Calculated properties

K2H7F9 (P1) by DFT-HSE06 -> computed minimum direct band gap 9.41 eV
PbI2 (Pnnm) by DFT-HSE06 -> computed minimum direct band gap 2.87 eV [experiment: PbI2 (P-3m1): band gap 2.4 eV]
gamma-GaSe (R3m) by HSE06+D3 -> computed minimum direct band gap 1.80 eV, theoretical density 5.21 g/cm³, energy relative to competing phases -89 meV per atom [experiment: band gap 2.0 eV; GaSe (hexagonal, P63/mmc): density 5.03 g/cm³]
NaNO2 (Imm2) by DFT-HSE06 -> computed minimum direct band gap 4.59 eV [experiment: optical gap 3.14 eV (293.15 K, optical absorption edge)]
NaTa(BO3)2 (R-3) by DFT-HSE06 -> computed minimum direct band gap 6.01 eV
CsLiWO4 (F-43m) by rev-vdW-DF2 -> computed minimum direct band gap 4.18 eV
YBi2O4Cl (P4/mmm) by DFT-HSE06 -> computed minimum direct band gap 2.77 eV
KNdCuO3 (C2/m) by DFT-r2SCAN (remark: 4f levels left out) -> computed minimum direct band gap 1.23 eV
PbSbF9 (C2/c) by optB86b-vdW -> computed minimum direct band gap 0.72 eV
TaSe2Cl2 (P-1) by DFT-HSE06 -> computed minimum direct band gap 1.71 eV
KYSiS4 (P2_1) by DFT-r2SCAN -> computed minimum direct band gap 3.21 eV
MgI2 (P42/nmc) by r2SCAN+rVV10 -> computed minimum direct band gap 3.92 eV
3C-SiC (F-43m) by DFT-HSE06 -> computed minimum direct band gap 5.73 eV [experiment: smallest direct gap 6.0 eV (3C, 298 K)]
AuI (P42/ncm) by DFT-HSE06 -> computed minimum direct band gap 2.61 eV
SnO2 (P-3m1) by DFT-HSE06 -> computed minimum direct band gap 3.45 eV [experiment: SnO2 (rutile, P42/mnm): band gap 3.62 eV (298 K)]
B6P (R-3m) by r2SCAN+rVV10 -> computed minimum direct band gap 2.72 eV
BiCuW2O8 (C2/c) by DFT-r2SCAN -> computed minimum direct band gap 2.20 eV [experiment: BiCuW2O8 (triclinic, P-1): smallest direct gap 1.97 eV (powder, steady-state photoluminescence)]
Zn2ScO2N (R3m) by HSE06+D3 -> computed minimum direct band gap 2.76 eV, theoretical density 5.39 g/cm³, energy relative to competing phases 34 meV per atom
Ba2ScGaO5 (P6_3/mmc) by DFT-r2SCAN -> computed minimum direct band gap 2.62 eV
RuCO3 (R-3c) by DFT-HSE06 -> computed minimum direct band gap 3.02 eV
CsPbBr3 (R-3) by DFT-HSE06 -> computed minimum direct band gap 4.53 eV
RhTeI (P3m1) by r2SCAN+rVV10 -> computed minimum direct band gap 1.11 eV
Na3TaBr2F6 (P-3) by r2SCAN+rVV10 -> computed minimum direct band gap 4.40 eV
AlSe (R3m) by r2SCAN+D4 -> computed minimum direct band gap 2.70 eV